formula & symmetry & case & functional & remark & result & observed \\
\hline
EuAu & Cmcm & +1.6% (001) biaxial strain & PBEsol & - & density of states within about 0.2 eV of the Fermi level 2.238 states/eV per atom; mean Fermi velocity 1.460 10⁵ m/s; spin polarisation near the Fermi level 75.10 %; largest spin moment on one atom 6.578 μB; energy relative to the unstrained cell 2.109 meV/atom; mean in-plane stress, positive in tension 1.008 GPa & - \\
ordered W0.6Mo0.4 & Fmmm & - & r2SCAN & - & longest distance from W to its first shell of neighbours 2.747 Å & - \\
CrWB4 & P6/mmm & - & PBEsol & - & magnetic moment 0.21 μB per atom & - \\
Ag4TeO4S & P213 & - & mBJ & - & calculated band gap 1.71 eV & - \\
CdAl2O4 & Imma & +4.5% (001) biaxial strain, out-of-plane dimension fixed & HSE06 & - & calculated band gap 3.24 eV & - \\
Zr4Ta2SiC4 & C2/m & under 4 GPa & HSE03+SOC & - & density of states within about 0.4 eV of the Fermi level 0.285 states/eV per atom & - \\
W2Sn2S5Se3 & P3m1 & - & r2SCAN+rVV10 & - & lattice constant a 3.517 Å; lattice constant c 24.37 Å; density 6.375 g/cm³; mean distance to the nearest neighbour 2.534 Å & - \\
V4O9 & Pnma & uniaxial strain ε = +0.5% along [010] & LDA & - & density of states within about 0.4 eV of the Fermi level 0.303 states/eV per atom; spin polarisation near the Fermi level 37.30 %; largest spin moment on one atom 0.946 μB & - \\
Sc6S2Se2Te5 & C2/m & under 1.5 GPa & HSE06+D3 & - & calculated band gap 1.06 eV & - \\
ordered BBr1.5I1.5 & P-6 & under 1 GPa & LDA & - & volume 29.2 Å³ per atom & - \\
PuGe3 & Pm-3m & - & HSE06 & not the ground state & spin polarisation near the Fermi level 22.18 %; largest spin moment on one atom 4.792 μB & - \\
MgSc2HfO6 & R-3 & - & LDA & doubtful: it includes the strain energy of another functional's geometry & formation energy -3.63 eV per atom & - \\
Pb2S3 & R-3 & - & rev-vdW-DF2 & - & volume 27.3 Å³ per atom & - \\
KCoF3 & P4/mmm & uniaxial strain ε = -0.75% along [001] & r2SCAN & - & density of states within about 0.4 eV of the Fermi level 0.702 states/eV per atom; largest spin moment on one atom 2.730 μB; energy relative to the unstrained cell 0.571 meV/atom; uniaxial stress, positive in tension -1.151 GPa & unstrained KCoF3 (P4/mmm): ordered moment = 3.33 μB (powder, for Co, neutron diffraction) \\
MoV2N & P4/nmm & - & HSE06 & - & lowest optical phonon at the zone centre (negative if imaginary) 91.19 cm⁻¹ & - \\
CsNaCd2Sb2 & P-3m1 & -1.5% uniaxial strain along [1-100] & r2SCAN & - & mean transverse strain 0.538 % & - \\
PbCu2SiTe4 & I222 & with the lattice vectors of BaCu2SiTe4 & B1WC & - & calculated band gap 1.23 eV & - \\
ZnHg5S2Te4 & P3m1 & - & PBEsol & - & bulk modulus 47 GPa & - \\
AlAuB4 & P6/mmm & under 6 GPa & r2SCAN & - & lattice constant a 3.008 Å; lattice constant c 7.069 Å; density 8.009 g/cm³; mean distance to the nearest neighbour 1.986 Å; shortest distance from Al to its first shell of neighbours 2.297 Å; longest distance from Al to its first shell of neighbours 2.297 Å & - \\
MgSc2GeN4 & I-42m & - & HSE06 & - & volume 13.2 Å³ per atom & - \\
In7GaSb8 & P-4m2 & -0.8% uniaxial strain along [110] & r2SCAN & - & volume 34.4 Å³ per atom & - \\
Ga2In2P3As & I-4m2 & - & MS2 & doubtful: it includes the strain energy of another functional's geometry & energy relative to the Cmm2 order 10.80 meV/atom & - \\
Mg2CdZnTe4 & Cm & uniaxial strain ε = -1.5% along [001] & PBEsol & - & electron effective mass 0.13 electron masses & - \\
Mo2VReTe8 & Imm2 & +2% (010) biaxial strain, out-of-plane dimension fixed & r2SCAN+rVV10 & doubtful: the gap is so narrow that the bands may be inverted & hole mass (harmonic mean over directions) 1.425 m_e & - \\